The (0001) surface of trigonal Te (space group P3121) (10.0 Å film) was studied in PBEsol, where its work function equals 4.5 eV. In the lab, Te (A8, P3121) shows a work function of 4.76 eV (photoelectric). Within BLYP, Ti2SiGe(100) (space group Pmn21) (7.3 Å film) is found to have a work function of 3.4 eV. The (001) surface of epsilon-FeSi (space group P213) (11.1 Å film) was studied in rSCAN (remark: doubtful), where its work function equals 4.7 eV. Within PBEsol, SnPbSb2(11-20) (space group R3m) (8.3 Å film) is found to have a work function of 3.9 eV. Within revPBE, a (001) film of Sn4Au (about 10 Å thick, with Pb for the outermost Sn) is found to have a work function of 3.8 eV. The (11-20) surface of AlB2-type CaGa2 (space group P6/mmm) (6.5 Å film) was studied in PBE, where its work function equals 3.9 eV. K(001) (space group Im-3m) (15.6 Å film) was studied in PBEsol, where its work function equals 2.2 eV. Experiment gives K (Im-3m) a work function of 2.2 eV (value at 0 K). NbVS4(010) (space group Cmmm) (12.4 Å film) was studied in PBEsol, where its work function equals 5.4 eV. Within r²SCAN+rVV10, the (100) surface of LaCu2Ge2 (space group I4/mmm) (6.4 Å film) is found to have a work function of 4.0 eV. NiPtSi2(100) (space group Pmn21) (7.0 Å film) was studied in PBE, where its work function equals 4.7 eV. Within vdW-DF-cx, a sheet of SnSTe (space group P3m1) (2 layers) is found to have a work function of 5.5 eV. Within PBE, ε-Ti2N(100) (space group P42/mnm) (12.3 Å film) is found to have a work function of 3.0 eV. Within PW91, fcc Au(111) (9.4 Å film) is found to have a work function of 5.2 eV. In experiments on it, the work function is 5.49 eV (fcc, (111) face, 78 K, STS dz/dV). Within r2SCAN, a sheet of 2H-TaS2 (space group P63/mmc) (4 layers) is found to have a work function of 6.1 eV. As measured, TaS2 (P63/mmc) has a work function of 5.6 eV. Within PBE, V_{Br}^0 in a sheet of CuCa2O2Br2 (28-atom cell) (remark: doubtful) is found to have a work function of 4.7 eV. Within r2SCAN, VTiO4(010) (space group Cmmm) (9.9 Å film) is found to have a work function of 5.8 eV. Within PBE+D3(BJ), a sheet of TaSe2 (space group P63/mmc) (2 layers) is found to have a work function of 5.4 eV. Experiment gives TaSe2 (P63/mmc) a work function of 5.5 eV (film, 4 layers, in-situ ultraviolet photoemission). Within PBEsol, delafossite CoPdO2(11-20) (space group R-3m) (4.2 Å film) is found to have a work function of 4.8 eV. Experiment gives CoPdO2 (R-3m) a work function of 7.8 eV (single crystal, (0001) face, scanning tunnelling microscopy). I_{Se} in a sheet of HfSSe (1 in 12) was studied in PBEsol (remark: doubtful), where its work function equals 5.1 eV. Within PBE, the (100) surface of NiPdGe2 (space group Pmn21) (5.3 Å film) is found to have a work function of 4.4 eV. Within AM05, TiNbN2(10-10) (space group P-3m1) (7.6 Å film) is found to have a work function of 3.6 eV. Within PBEsol, trigonal Ti2C(11-20) (space group R-3m) (7.6 Å film) is found to have a work function of 3.2 eV. C49 TiSi2(100) (3.5 Å film) was studied in LDA, where its work function equals 4.6 eV. Measurements on TiSi2 (Fddd) find a work function of 3.95 eV. SnHf(11-20) (space group R-3m) (6.4 Å film) was studied in PBE, where its work function equals 3.5 eV. A sheet of SbAsP2 (space group P1) (4 layers) was studied in PBE+D3(BJ) (remark: doubtful), where its work function equals 3.7 eV. Within HSE06, V_{O}^0 in a sheet of IrO2 (36-atom cell) (remark: doubtful: this k-mesh is coarse for a metal) is found to have a work function of 7.4 eV. Within PBEsol, a (100) film of ZrHfSi2 (about 11 Å thick (on the ordered crystal's own axes)) is found to have a work function of 3.7 eV. Within PBE, Co(110) (space group Fm-3m) (11.2 Å film) is found to have a work function of 4.4 eV. When Co (fcc, Fm-3m) is measured, the work function is 5 eV. Within RPBE, Sr(001) (space group Fm-3m) (15.0 Å film) is found to have a work function of 2.4 eV. In experiments on Sr (Fm-3m), the work function is 2.76 eV. Al2GaSb3(010) (space group Imm2) (6.5 Å film) was studied in LDA, where its work function equals 4.8 eV. Mo2TaSbN2(110) (space group P4mm) (6.5 Å film) was studied in PBEsol, where its work function equals 4.6 eV. Al2Cu3(100) (space group C2/m) (10.6 Å film) was studied in PBEsol, where its work function equals 4.5 eV.